First-principles data

TiMn2 [P63/mmc] | r2SCAN | E_f -0.13 eV per atom [expt.: formation enthalpy -87 kJ/mol (give or take 0.023, at 298 K, by drop calorimetry)]
HfTaSe4(100) surface [C2/m] | r2SCAN+D4 | work function 4.95 eV
ordered ZnSiSb0.5As1.5 [C2], Ge incorporated on the Sb sublattice (Ge_Sb) | the study of a defect (r2SCAN, against HSE06's band edges) | defect formation energy for a midgap Fermi level, minimized over the allowed atomic chemical potentials 0.14 eV
AgPbSbTe3 [P3m1] | r2SCAN+rVV10 | E_f -0.21 eV per atom
Al3O3N [R-3m] | HSE06 | calculated direct band gap 5.86 eV
RuAuBe2 [Fm-3m] | r2SCAN | average volume per atom 11.3 Å^3/atom
malanite (CuPt2S4), spin-unpolarized | HSE06 | calculated bandgap energy 0.00 eV
Hf2Co3Ni4 [C2/m] | r2SCAN | site magnetic moment (max.) 1.63 μB | saturation magnetization 0.00 T | spin polarization ratio at the Fermi energy (absolute value) 0.00 % | energy by which FM order is favored over the best competing order -9 meV per magnetic atom
CrHf7Zr8O32 [I-42m] | PBE0 (remark: the magnetic order is undecided) | site magnetic moment (max.) 1.62 μB | saturation magnetization 0.04 T
ErPtP [P-6m2] | r2SCAN | E_f -1.51 eV per atom
PdGa2 [Fm-3m] | r2SCAN | E_surf of the energetically most favourable (001) termination 0.917 J m⁻²
Ni6CuAl [P4/mmm] | r2SCAN+rVV10 | mass per unit volume 8.56 g/cm³ | ΔE vs. competing phases 38 meV per atom | atomization energy per atom 4.84 eV per atom | D(E_F) 0.67 per eV per atom